- Ti2NbC2Si (P63mc): N12 atomic volume 12 Å³ per atom
- delafossite PdCoO2 (R-3m), -0.75% uniaxial strain along [1-100]: PBEsol atomic volume 10 Å³ per atom
- monoclinic AgCuS (C2/m): r2SCAN+D3(BJ) atomic volume 16 Å³ per atom [measured: AgCuS (Pmc21): volume = 17.58 Å³/atom (13 K, diffraction)]
- tetragonal NiCu$_3$Mo$_2$Ti$_6$ (I4mm): PET-OMat-S (machine-learned potential) atomic volume 15 Å³ per atom
- monoclinic Zn$_3$Pb$_3$TeSe$_5$ (Cm): rVV10 atomic volume 31 Å³ per atom
- SrCu4Ag (R3m): r2SCAN+SOC atomic volume 17 Å³ per atom
- ilmenite nickel titanium trioxide, +1.5% uniaxial strain along [1-100]: PBEsol (remark: not the ground state) atomic volume 10 Å³ per atom [measured: unstrained NiTiO3 (R-3): volume = 10.08 Å³/atom (diffraction)]
- orthorhombic InB$_4$As$_5$ (Imm2): PET-MAD-S 1.6 (machine-learned potential) atomic volume 16 Å³ per atom
- orthorhombic ordered AlP$_{0.5}$Sb$_{0.5}$ (Pmc2$_1$), +2.4% uniaxial strain along [001]: r2SCAN+D3(BJ)-ATM atomic volume 25 Å³ per atom
- Ca3Se2Te (P-3m1): PET-OMAD-S (machine-learned potential) atomic volume 27 Å³ per atom
- monoclinic InLuSe$_2$ (Cm): PBEsol (remark: doubtful: it relaxed to a cell whose proportions differ from the given one's by over 8%) atomic volume 26 Å³ per atom
- tetragonal InRb$_2$Br$_5$ (P4/mmm): SevenNet-l3i5 (machine-learned potential) atomic volume 42 Å³ per atom
- rhombohedral ZnLuAsO (R$\bar{3}$m): BLYP atomic volume 18 Å³ per atom
- orthorhombic Ga$_2$In$_3$P$_3$As$_2$ (Imm2), +2% biaxial strain in the (001) plane: r²SCAN atomic volume 25 Å³ per atom
- orthorhombic Zn$_2$Cd$_3$Se$_2$Te$_3$ (Imm2): HSE06 atomic volume 30 Å³ per atom
- tetragonal Ga$_2$AgZr (P4/mmm), at 4.5 GPa: r2SCAN+SOC atomic volume 17 Å³ per atom
- monoclinic Sn$_3$Si$_2$Ge$_4$C$_3$ (Cm): SG4 atomic volume 19 Å³ per atom
- tetragonal Ti$_2$ZrNb$_3$N$_6$ (P4/mmm): PBEsol atomic volume 10 Å³ per atom
- Ag2ZnPbS2Te2 (Fmm2): r²SCAN atomic volume 28 Å³ per atom
- L12 AlCu$_3$: r2SCAN+SOC atomic volume 12 Å³ per atom
- cubic hydrogen (H) (Pa$\bar{3}$): vdW-DF atomic volume 12 Å³ per atom
- SnGeSe4 (C2): PBEsol atomic volume 29 Å³ per atom
- Ta2Sn (P63/mmc): PBEsol atomic volume 19 Å³ per atom
- MgZn5O6 (P-3m1), +1% uniaxial strain along [0001]: MACE-MPA-0 (machine-learned potential) atomic volume 10 Å³ per atom